PBEsol+DMFT gives vanadium digermanide (VGe2) (P6_222) (+1.2% biaxial strain in the (11-20) plane) a theoretical band-gap energy of 0.00 eV.
PET-OMat-S (machine-learned potential) gives Sn1 Ta3 (Pm-3n) (+3% uniaxial strain along [111]) a volume of 19.0 A^3/atom. In experiments on unstrained Sn1 Ta3 (Pm-3n), the volume is 18.36 Å³/atom (diffraction).
HSE06+D3 gives I6 Sn1 Sr2 (R-3m) (at 3 GPa) a theoretical minimum direct band gap of 2.568 eV.
HSE gives Hg1 Mg2 S1 Se3 Zn1 (Pm) an effective mass of electrons of 0.15 m0.
GGA-PBEsol gives ordered AlP0.5As0.5 (R-3m) a volume of 22.4 A^3/atom.
r²SCAN+rVV10 gives PdNi4Cu4In3 (P3m1) an electronic DOS in a window of about ±0.4 eV centered on the Fermi energy of 0.506 states/eV per atom.
vdW-DF-cx predicts that La3 Mg4 Sr1 (I4_1/amd) has a theoretical band-gap energy of 0.00 eV.
r²SCAN predicts that alpha-B2O3 (P3121) (+1.5% uniaxial strain along [0001]) has an avg. transverse strain εT of -0.070 %.
HSE predicts that AmO2 (Fm-3m) (+0.75% biaxial strain in the (001) plane) has a volume of 12.9 A^3/atom. In the lab, unstrained AmO2 (Fm-3m) shows a volume of 12.95 Å³/atom (diffraction).
HSE predicts that Co1 Ru3 Si5 W1 (P4mm) has a min. optical phonon freq. at Γ (imag. as negative) of 56.84 1/cm.
MACE-MPA-0 (machine-learned potential) predicts that Hf1 Pb1 S3 (R-3) has a formation energy from the elements of -1.13 eV/atom.
r²SCAN+D3(BJ) gives nitrogen (N) (Pa-3) a volume of 19.7 A^3/atom.
r²SCAN gives Fe2 Mn1 Si1 (P4/mmm) (spins up-up-down) an electronic DOS in a window of about ±0.4 eV centered on the Fermi energy of 0.566 states/eV per atom, a spin polarization near EF of 18.21 %, a highest spin magnetic moment among all atomic sites of 3.056 Bohr magnetons and an energy relative to the ferromagnetically initialized state of 147.1 meV per Mn atom.
r²SCAN predicts that Al2 Ga1 Hf3 Ir2 Pd1 (Amm2) has an electronic DOS in a window of about ±0.2 eV centered on the Fermi energy of 0.396 states/eV per atom.
DD-PBE0 predicts that ordered Cd0.75Mg0.25Se (R3m) has a theoretical band-gap energy of 1.94 eV.
r²SCAN gives Al3 Nb1 Ru4 (P4/mmm) a single-crystal elastic constant C33 of 402.0 GPa, a single-crystal elastic constant C44 of 109.2 GPa, a Poisson's ratio (Hill) of 0.282, a longitudinal sound speed in the polycrystalline material of 6.733 km/s, a transverse elastic wave velocity in the polycrystal of 3.710 km/s and a Debye temperature from elastic constants of 511.9 K.
GFN1-xTB (tight binding) predicts that Sn3Si (Imm2) (at 1 GPa) (remark: doubtful: this method may have relaxed the cell to another structure than the given one) has a volume of 28.7 A^3/atom.
HSE gives Ba2Pb4TiO8 (I4/mmm) a theoretical minimum direct band gap of 1.327 eV and a median of the energy distribution of optical transitions of 5.276 eV.
r²SCAN predicts that Ag6 O6 Se1 (R-3) (-1% biaxial strain in the (11-20) plane) has a theoretical minimum direct band gap of 0.678 eV.
GGA-PBEsol predicts that Cr1 Fe1 O6 Sr4 (C2/m) has a highest spin magnetic moment among all atomic sites of 2.339 Bohr magnetons.
PBEsol+SOC predicts that Al1 Au2 Fe1 O4 (R-3m) has a magnetization M of 0.41 μB/atom.
HSE03 predicts that tellurium (Te) (Pm-3m) has a volume of 31.7 A^3/atom. Experiment gives Te (P3221) a volume of 33.77 Å³/atom (diffraction).
r²SCAN gives K2PdTe2 (Cmc21) a formation energy from the elements of -0.94 eV/atom.
GGA-PBEsol gives Mn1 Pd2 (Pnma) (remark: not the ground state; doubtful: the average over energy may be far from the value at the Fermi level itself, and can even change the other way) an electronic DOS in a window of about ±0.4 eV centered on the Fermi energy of 0.679 states/eV per atom.
PET-OMAD-S (machine-learned potential) gives N1 Sc2 Te1 (P4/mmm) a volume of 18.4 A^3/atom.
HSE gives S4 Se1 Sr6 Te1 (C2/m) (at 0.5 GPa) (remark: doubtful) an effective mass of electrons of 0.39 m0.
LDA gives SnTe (I4/mmm) a formation energy from the elements of -0.18 eV/atom. Experiment gives SnTe (NaCl structure (B1), Fm-3m) a formation enthalpy of -61.2 kJ/mol (298 K).
GGA-PBEsol predicts that Ba2 Fe1 O6 Ru1 (I4/mmm) (remark: doubtful) has a volume of 12.5 A^3/atom.
MS-PBEl gives Pt3 Ru1 Si4 Zr2 (P-4m2) (at 15 GPa) an electronic DOS in a window of about ±0.2 eV centered on the Fermi energy of 0.330 states/eV per atom.
PBE+U gives Cu2 F1 Mn1 O2 (P-1) an a of 3.009 Å, a lattice constant b of 3.247 Å and a c-axis length of 16.78 Å.
GGA-PBEsol predicts that Sr2Sc2O5 (P4/mmm) (-3% uniaxial strain along [100]) has an effective mass of electrons of 0.73 m0.
r²SCAN+D3(BJ) gives Al1 Ga1 N1 Sb1 (Pmn2_1) (remark: doubtful: the cell's symmetry or starting geometry may have kept it from a lower structure) a volume of 18.7 A^3/atom.